Calculated properties

r2SCAN+rVV10 run on theophrastite (H2NiO2), initially P-3m1 finished: formation energy = -1.1 eV per atom; vs lab value: formation enthalpy -529.7 kJ/mol (298 K)
PBE run on DyMo2Fe10 in Immm finished: formation energy = 0.0 eV per atom
PBEsol run on L21 MnCo2Si finished: formation energy = -0.5 eV per atom; vs lab value: formation enthalpy -169 kJ/mol, or -0.439 eV per atom (at 298 K, by direct synthesis calorimetry)
PBE+D4+SOC run on rock-salt CsBr in Fm-3m (remark: doubtful: it includes the strain energy of another functional's geometry) finished: formation energy = -2.0 eV per atom; vs lab value: CsBr (Pm-3m): formation enthalpy -97.7 kcal/mol (298 K)
PET-OMAD-S (machine-learned potential) run on Hg2Cd2SeSTe2 in Pmm2 finished: formation energy = -0.3 eV per atom
PBEsol run on HfGeSi2O8 in I-4m2 finished: formation energy = -2.6 eV per atom
PBE+D3(BJ) run on ZrSnSe4 in P-3m1 finished: formation energy = -0.9 eV per atom
WC run on Ba2N in R-3m (remark: doubtful: it includes the strain energy of another functional's geometry) finished: formation energy = -0.5 eV per atom
PBE run on Lu2Cr12As7 in Pm finished: formation energy = -0.3 eV per atom
PBEsol run on ScInGa2O6 in Cm finished: formation energy = -2.2 eV per atom
MACE-MPA-0 (machine-learned potential) run on MnPtBi in P4_2/mmc finished: formation energy = -0.1 eV per atom
r²SCAN run on Cu2InAlO4 in C2/m (remark: doubtful: it includes the strain energy of another functional's geometry) finished: formation energy = -1.8 eV per atom